Computed values

Crystal & Space group & System & Theory & Remark & Result & observed \\
\hline
Al$_2$S$_4$Sn & Fddd, no. 70 & - & r²SCAN+rVV10 & - & volumetric mass density 3.22 g/cm3; formation energy ΔE$_{cp}$ relative to the most competing phases 21 meV/atom; crystal binding energy relative to isolated atoms 4.35 eV atom⁻¹ & - \\
O$_5$PV$_2$ & I4$_1$/amd, no. 141 & - & r²SCAN & - & bulk modulus B 179 GPa & - \\
RhPt5 & P-3m1 & (10-14) surface & r²SCAN & - & E$_{surf}$ 1.78 J/m^2 & - \\
O$_4$PoTe & C2/c, no. 15 & - & r²SCAN+rVV10 & - & total magnetic moment per atom 0.00 μ_B/atom & - \\
Ca6HgSn2Te9 & P-31m & (0001) surface & r²SCAN & may be polar & E$_{surf}$ 0.72 J/m^2 & - \\
SSbSc$_2$ & Pnma, no. 62 & - & r²SCAN & - & volumetric mass density 4.58 g/cm3; formation energy ΔE$_{cp}$ relative to the most competing phases -9 meV/atom; crystal binding energy relative to isolated atoms 5.02 eV atom⁻¹; DOS at E$_F$ 0.36 per eV per atom & - \\
Co$_3$LiO$_6$ & C2/m, no. 12 & - & r²SCAN & - & calculated direct band gap 0.43 eV & - \\
tetragonal strontium acetylide & - & - & r²SCAN & - & cell volume per atom 19.1 Å³ per atom & volume = 19.09 Å³/atom (diffraction) \\
GaNi$_2$TcTi$_2$ & P-3m1, no. 164 & - & r²SCAN & - & volumetric mass density 7.92 g/cm3; formation energy ΔE$_{cp}$ relative to the most competing phases -6 meV/atom; crystal binding energy relative to isolated atoms 5.19 eV atom⁻¹; DOS at E$_F$ 0.49 per eV per atom & - \\
Ba$_4$O$_{11}$Zr$_4$ & P4/mmm, no. 123 & - & r²SCAN & - & cell volume per atom 15.7 Å³ per atom & - \\
As$_2$Ir$_4$Si$_3$Te$_3$ & P1, no. 1 & - & r²SCAN+rVV10 & - & modulus of rigidity (G) 99 GPa; modulus of elasticity in tension 244 GPa & - \\
BPd$_6$Y$_2$ & Fm-3m, no. 225 & - & r²SCAN & - & total magnetic moment per atom 0.00 μ_B/atom & - \\